Sc3GaN4 (R-3m), -1.2% biaxial strain in the (0001) plane / MACE-MPA-0+D3(BJ) (machine-learned potential) / volume per atom 10.5 A^3/atom
NiO (Fm-3m), on the lattice of MnO / DFT (PBEsol) / magnetic moment 0.90 μB/atom
Hf2ZrTiO8 (No. 6), -1.2% uniaxial strain along [001] / PET-OMAD-S+D3(BJ) (machine-learned potential) / volume per atom 10.8 A^3/atom
ordered Sn0.25Ge0.75O2 (No. 3), +1% uniaxial strain along [001] / optB88-vdW / strain energy 0.878 meV atom⁻¹ / σ (uniaxial, tension positive) 2.702 GPa
CdZnAsBr (No. 160) / PBEsol+D3 (remark: without LO-TO splitting) / highest optical phonon frequency at Γ 259 1/cm
Sr2Mn2O5 (Pbam), +1.5% biaxial strain in the (010) plane / SCAN (remark: not the ground state) / magnetic moment 0.89 μB/atom
Li2TaNbS6 (P4/m) / SevenNet-l3i5 (machine-learned potential) (remark: without LO-TO splitting) / highest optical phonon frequency at Γ 375 1/cm
TaW3Si8 (No. 12), +3% uniaxial strain along [100] / PET-MAD-S 1.6 (machine-learned potential) / volume per atom 13.8 A^3/atom
Na2Bi2S3Te (No. 8), +1.6% uniaxial strain along [100] / PBE0@PBE / computed minimum vertical band gap 2.566 eV
Ba3ZrTi2O9 (No. 25), +3.6% biaxial strain in the (001) plane / DFT (PBE) / strain energy 29.08 meV atom⁻¹ / mean in-plane stress (negative in compression) 8.981 GPa
ordered LiCl0.8Br0.2 (No. 139), at 4 GPa / DFT (PBEsol) / lattice parameter along the a axis 3.525 Å / c 24.85 Å / ρ_calc 2.759 g/cm³ / average nearest-neighbor distance 2.435 Å / shortest center-to-vertex distance in the Li coordination polyhedron 2.407 Å / maximum distance from Li to its first-shell neighbors 2.595 Å
Se (No. 152), -1% biaxial strain in the (0001) plane / hybrid DFT (HSE06) / computed minimum vertical band gap 1.053 eV; vs lab value: unstrained Se (P3221): smallest direct gap = 1.95 eV (at an unstated temperature)